Computed values

[r2SCAN] antifluorite Mg2Sn [Fm-3m]: cell volume per atom = 25.6 Å^3/atom [expt.: volume = 25.80 Å³/atom (diffraction)]
[PBEsol] Sc3In2N5 [#166], (0001) in-plane biaxial strain of -1.2%: cell volume per atom = 11.5 Å^3/atom
[r2SCAN+rVV10] Ti2SiO2 [#119]: cell volume per atom = 15.7 Å^3/atom
[PET-OMat-S (machine-learned potential)] GeTaCSn [#156]: cell volume per atom = 19.1 Å^3/atom
[PBEsol] BaCaMn2Bi4 [#99], (100) in-plane biaxial strain of -1% (remark: not the ground state): cell volume per atom = 28.1 Å^3/atom
[PET-OMat-S (machine-learned potential)] Li2Al [#63]: cell volume per atom = 16.3 Å^3/atom
[PBE] paraelectric LiTaO3: cell volume per atom = 10.9 Å^3/atom [expt.: LiTaO3 (R3c): volume = 10.56 Å³/atom (diffraction)]
[r2SCAN] GaAlNP [#156], (0001) in-plane biaxial strain of +1.6%: cell volume per atom = 15.7 Å^3/atom
[PBE] M-YTaO4 [C2/c]: cell volume per atom = 12.6 Å^3/atom [expt.: YTaO4 (P2/c): volume = 12.25 Å³/atom (diffraction)]
[PBE] Pt2Al3 [#164]: cell volume per atom = 16.3 Å^3/atom
[r2SCAN] CdBeSSe [#25]: cell volume per atom = 20.9 Å^3/atom
[PET-MAD-S 1.6 (machine-learned potential)] ZrWMo4N6 [#156], uniaxial [1-100] strain of -2.4%: cell volume per atom = 10.2 Å^3/atom
[CHGNet 0.3.0 (machine-learned potential)] LiMnO2 [P2/c], at 6 GPa: cell volume per atom = 9.0 Å^3/atom [expt.: LiMnO2 (Pmmn) at ambient pressure: volume = 9.24 Å³/atom (diffraction)]
[r2SCAN] MoSiC2 [#46]: cell volume per atom = 11.6 Å^3/atom
[PBEsol] Ge2ZnO3 [#12]: cell volume per atom = 13.6 Å^3/atom
[PBE] hcp Pb [P63/mmc]: cell volume per atom = 31.8 Å^3/atom [expt.: volume = 29.31 Å³/atom (diffraction)]
[PET-MAD-S 1.6+D3(BJ) (machine-learned potential)] NaCl-type SrSe: cell volume per atom = 30.3 Å^3/atom [expt.: volume = 30.23 Å³/atom (diffraction)]
[PBE] HfZrNbN3 [#156], uniaxial [0001] strain of +3%: cell volume per atom = 11.7 Å^3/atom
[PBEsol] Cs2NaFeF6 [#225]: cell volume per atom = 16.5 Å^3/atom [expt.: volume = 16.68 Å³/atom (diffraction)]
[LDA] Sb [Pm-3m], started as R-3m: cell volume per atom = 28.4 Å^3/atom [expt.: volume = 31.55 Å³/atom (diffraction)]
[PET-OMat-S (machine-learned potential)] V3Fe3Sn2 [P-6m2], +3% uniaxial strain along [0001]: cell volume per atom = 14.9 Å^3/atom
[PET-OMat-S (machine-learned potential)] Sn2Ge2SeTe3 [#8], uniaxial [001] strain of -0.75%: cell volume per atom = 29.6 Å^3/atom
[PBE] FeCoPtNi [#47], (001) in-plane biaxial strain of +1%: cell volume per atom = 12.6 Å^3/atom
[PET-OMat-S+D3(BJ) (machine-learned potential)] Cd2OS [#156], (0001) in-plane biaxial strain of +1.2%: cell volume per atom = 20.9 Å^3/atom